Calculated properties

Within PBEsol, barium manganese tetrafluoride (BaMnF4) in Cmc2_1 (remark: not the ground state) is found to have a net magnetization of 0.83 Bohr magnetons per atom.

Within HSE06, the (110) facet of Zn2NiFe in P4/mmm (film 7.4 angstroms in thickness) is found to have a net magnetization of 0.81 Bohr magnetons per atom.

Within HSE06, CoIn2Te4 in C2 is found to have a net magnetization of 0.43 Bohr magnetons per atom.

Within r2SCAN, the (110) surface of Fe3Pt2Ni5 in P4/mmm (7.3 Å film) is found to have a net magnetization of 1.37 Bohr magnetons per atom.

IrFe8 in I4/mmm was studied in PBEsol, where its net magnetization equals 2.13 Bohr magnetons per atom.

Within r2SCAN+D3(BJ)-ATM, the (11-20) facet of AlRuLa2O6 in R-3 (film 5.5 angstroms in thickness) is found to have a net magnetization of 0.30 Bohr magnetons per atom.

Within PBEsol+SOC, FeCo in Pm-3m is found to have a net magnetization of 2.21 Bohr magnetons per atom. Measurements on it find a saturation moment per atom of 2.42 μB (magnetization).

The (010) facet of IrTiHf2O8 in Cmm2 (film 10.1 angstroms in thickness) was studied in r2SCAN, where its net magnetization equals 0.08 Bohr magnetons per atom.

Within r2SCAN, the (110) facet of AlFe2W in P4/mmm (film 4.0 angstroms in thickness) is found to have a net magnetization of 1.13 Bohr magnetons per atom.

Within N12, Au18Mn2Ta3Hf in I4mm is found to have a net magnetization of 0.36 Bohr magnetons per atom.

Within HISS, NiPtCo2Fe2 in P-3m1 is found to have a net magnetization of 1.85 Bohr magnetons per atom.

A (001) thin film of NiPd (roughly 9 Å in thickness, corresponding to a {311} face of the cubic parent) was studied in LDA, where its net magnetization equals 0.52 Bohr magnetons per atom.